Calculated properties

Calculations on orthorhombic TiSiO₄ in Cmmm with PBE (remark: doubtful) yield a relative permittivity εr (electronic contribution, averaged over directions) of 5.751 and a directionally averaged long-wavelength refractive index of 2.398.
With PBEsol, we obtain for trigonal Na₆S₅O in P31m (-1.5% (0001) biaxial strain) (remark: doubtful) a relative permittivity εr (electronic contribution, averaged over directions) of 3.744 and a directionally averaged long-wavelength refractive index of 1.935.
Calculations on orthorhombic Al₃As₂Sb in Imm2 with PBEsol (remark: doubtful) yield a relative permittivity εr (electronic contribution, averaged over directions) of 10.59 and a directionally averaged long-wavelength refractive index of 3.254.
With PBE+D3, we obtain for rock-salt KCl a relative permittivity εr (electronic contribution, averaged over directions) of 2.345, a directionally averaged long-wavelength refractive index of 1.531 and a birefringence n∥ − n⊥ relative to the optic axis of 0.000. In experiments on it, the electronic permittivity is 2.2 (rock salt) and the refractive index is 1.4904 (at 589 nm, 293 K, relative to air).
With PBEsol, we obtain for K2TaNbO6 in Fm-3m (at 7.5 GPa) a relative permittivity εr (electronic contribution, averaged over directions) of 5.786, a directionally averaged long-wavelength refractive index of 2.405 and a birefringence n∥ − n⊥ relative to the optic axis of 0.000. When KTa0.5Nb0.5O3 (alloy) is measured, the refractive index is 2.275 (film, at 488 nm).
With PBEsol, we obtain for marcasite-type OsP₂ (remark: doubtful) a relative permittivity εr (electronic contribution, averaged over directions) of 17.98 and a directionally averaged long-wavelength refractive index of 4.240.
With PBEsol, we obtain for cubic BSb in F-43m a relative permittivity εr (electronic contribution, averaged over directions) of 11.32, a directionally averaged long-wavelength refractive index of 3.365 and a birefringence n∥ − n⊥ relative to the optic axis of 0.000.
With PBE+D3(BJ), we obtain for wurtzite GaN in P6₃mc (+1.5% (0001) biaxial strain) a relative permittivity εr (electronic contribution, averaged over directions) of 6.138 and a directionally averaged long-wavelength refractive index of 2.478. Experimentally, unstrained GaN (wurtzite, P63mc) has an electronic permittivity of 5.4 and a refractive index of 2.33 (visible range).
Calculations on BaSe3 in P-421m (+1.5% uniaxial strain along [100]) with PBEsol (remark: doubtful) yield a relative permittivity εr (electronic contribution, averaged over directions) of 9.496 and a directionally averaged long-wavelength refractive index of 3.082.
With PBE, we obtain for w-BN in P63mc a relative permittivity εr (electronic contribution, averaged over directions) of 4.543, a directionally averaged long-wavelength refractive index of 2.131 and a birefringence n∥ − n⊥ relative to the optic axis of 0.037. As measured, BN (cubic, F-43m) has a refractive index of 2.097 (at 712.5 nm, 300 K). As measured, BN (hexagonal layered (hBN), P63/mmc) has a size of the birefringence of 0.9 (single crystal, at 250 nm, optically negative, imaging spectroscopic ellipsometry). As measured, BN (phase not stated) has an electronic permittivity of 4.5 (optical dielectric constant).
With PBEsol, we obtain for tetragonal HfO₂ (+3% (001) biaxial strain) a relative permittivity εr (electronic contribution, averaged over directions) of 5.175. When unstrained HfO2 (phase not stated) is measured, the electronic permittivity is 4 (refractive index squared).
With PBE+D4, we obtain for AgI in F-43m a relative permittivity εr (electronic contribution, averaged over directions) of 5.084, a directionally averaged long-wavelength refractive index of 2.255 and a birefringence n∥ − n⊥ relative to the optic axis of 0.000. Experiment gives it an electronic permittivity of 4.9 (zincblende) and a refractive index of 2.22 (sphalerite, at 589 nm). Experiment gives AgI (iodyrite, P63mc) a size of the birefringence of 0.01 (single crystal, at 589 nm).
Calculations on cubic AlP with PBEsol yield a relative permittivity εr (electronic contribution, averaged over directions) of 8.332, a directionally averaged long-wavelength refractive index of 2.887 and a birefringence n∥ − n⊥ relative to the optic axis of 0.000. Experiment gives it an electronic permittivity of 7.5 (zinc-blende) and a refractive index of 3.03 (near the band gap wavelength).
Calculations on orthorhombic CdZnSeS in Pmm2 (under biaxial strain of -3% in the (001) plane, other dimensions fixed) with PBE (remark: doubtful) yield a relative permittivity εr (electronic contribution, averaged over directions) of 6.804.
With PBE, we obtain for perovskite KMgF₃ (uniaxial strain ε = +3% along [110]) a relative permittivity εr (electronic contribution, averaged over directions) of 2.094 and a directionally averaged long-wavelength refractive index of 1.447. As measured, unstrained KMgF3 (Pm-3m) has an electronic permittivity of 1.85 (single crystal, infrared reflectivity at room temperature) and a refractive index of 1.404 (at 632.8 nm).
Calculations on orthorhombic MgCdZn₂O₄ in Amm2 (uniaxial strain ε = +0.75% along [010]) with PBE (remark: doubtful) yield a relative permittivity εr (electronic contribution, averaged over directions) of 5.023 and a directionally averaged long-wavelength refractive index of 2.241.